DFT results

* Ni₃Cu (Pm3̄m, no. 221): r2SCAN + SOC spin-only magnetisation 0.47 T
* SrMo(BO₃)₂ (R3̄, no. 148): r2SCAN + SOC spin-only magnetisation 0.20 T
* elpasolite Cs₂LiGdBr₆: r2SCAN + SOC spin-only magnetisation 0.24 T
* Mn₄GaSe₈ (F4̄3m, no. 216): r2SCAN + SOC spin-only magnetisation 0.61 T
* inverse Heusler Fe₂NiAl: r2SCAN + SOC spin-only magnetisation 1.27 T; vs lab value: saturation moment per atom 1.115 μB (inverse Heusler, Hg2CuTi type, SQUID magnetometry)
* RbMoF₆ (Immm, no. 71): r2SCAN + SOC spin-only magnetisation 0.06 T
* V6FeIn (Pm-3): r2SCAN + SOC spin-only magnetisation 0.11 T
* Ni₃VTe₄ (P4̄3m, no. 215): r2SCAN + SOC spin-only magnetisation 0.15 T
* V₁₂MnGa₃ (Pmmm, no. 47): r2SCAN + SOC spin-only magnetisation 0.18 T
* FeNi₃Al (C2/m, no. 12): r2SCAN + SOC spin-only magnetisation 0.79 T
* Eu₃(BO₃)₂ (C2/c, no. 15): r2SCAN + SOC spin-only magnetisation 1.65 T
* K3GdSi2O7 (P63/mcm): r2SCAN + SOC spin-only magnetisation 0.40 T
* NbWFe₄ (F4̄3m, no. 216): r2SCAN + SOC spin-only magnetisation 1.42 T
* NiPS (P213): r2SCAN + SOC spin-only magnetisation 0.13 T
* CrMnPtZn (F4̄3m, no. 216): r2SCAN + SOC spin-only magnetisation 0.17 T
* CrFe₄Ga (Imma, no. 74): r2SCAN + SOC spin-only magnetisation 1.18 T
* VNiRhGa (F4̄3m, no. 216): r2SCAN + SOC spin-only magnetisation 0.53 T
* YZrFe₆B₄ (Pmmm, no. 47): r2SCAN + SOC spin-only magnetisation 0.82 T
* NbMnRuIr (F4̄3m, no. 216): r2SCAN + SOC spin-only magnetisation 0.95 T
* CoNiCu₂ (R3m, no. 160): r2SCAN + SOC spin-only magnetisation 0.65 T
* Fe₄RhAu (F4̄3m, no. 216): r2SCAN + SOC spin-only magnetisation 1.76 T
* Zr₂Co₃Cu₄ (Fmmm, no. 69): r2SCAN + SOC spin-only magnetisation 0.35 T
* Ti4FeCo (P4/mmm): r2SCAN + SOC spin-only magnetisation 0.17 T
* MoFe4Ni (F-43m): r2SCAN + SOC spin-only magnetisation 1.26 T